Calculated properties

| Formula | Space group | Case | Method | Remark | Result | expt. |
|---|---|---|---|---|---|---|
| tetragonal RuCoNi | I4mm | - | PBEsol | - | energy of formation 0.1 eV per atom | - |
| MgZnO2 | P3m1 | +1% uniaxial strain along [0001] | PBE | - | hole mass (harmonic mean over directions) 0.955 m_e | - |
| hcp Pd | P63/mmc | at 4.5 GPa | r2SCAN | doubtful | density 12.01 g/cm³ | Pd (Fm-3m) at ambient pressure: density 12.02 g/cm³ (at STP) |
| cubic Al4As3N | P-43m | - | PBEsol | doubtful | density of states within about 0.2 eV of the Fermi level 0.042 states/eV per atom | - |
| WMoO4 | P-6m2 | +2% biaxial strain in the (0001) plane | HSEsol | - | calculated smallest direct gap 1.962 eV | - |
| orthorhombic HfZr2SiO8 | Amm2 | same cell size and shape as HfZr2GeO8 | HSE06 | - | calculated smallest direct gap 5.150 eV | - |
| Ga2Al2Sb3As | R3m | - | MACE-MPA-0 (machine-learned potential) | - | lowest optical phonon at the zone centre (negative if imaginary) 40.62 cm⁻¹ | - |
| monoclinic GeSi5N8 | Pm | ε_[100] = +0.8%, uniaxial | PBE | - | volume 11 Å³ per atom | - |
| Zr2TiPdSi4 | Pm | +4.5% uniaxial strain along [001], other dimensions held | r2SCAN | - | mean distance to the nearest neighbour 2.583 Å; shortest distance from Si to its first shell of neighbours 2.493 Å; longest distance from Si to its first shell of neighbours 3.482 Å | - |
| L10 IrMn | P4/mmm | - | MACE-MPA-0 (machine-learned potential) | - | volume 14 Å³ per atom | volume 13.53 Å³/atom (diffraction) |
| cubic PbRuO3 | Pm-3m | pressurized to 7.5 GPa | r2SCAN | - | density of states at the Fermi level 0.267 states/eV per atom; spin polarisation near the Fermi level -48.94 %; largest spin moment on one atom 1.128 μB | - |
| WMo2C3 | P-6m2 | at 3 GPa | PBEsol | - | change in volume -0.766 % | - |
| GaAl2N3 | Cm | Cm order with 44% unlike pairs | MACE-MPA-0 (machine-learned potential) | - | volume 11 Å³ per atom | - |
| cubic BN | - | - | PBE | - | mean electron mass 0.39 electron masses | - |
| hexagonal AgAl | P-6m2 | +1.6% (0001) biaxial strain | LDA+SOC | - | density of states within about 0.2 eV of the Fermi level 0.259 states/eV per atom; mean Fermi velocity 9.663 10⁵ m/s | - |
| Ba3VO5 | I4/mcm | - | PBE | - | volume 18 Å³ per atom | - |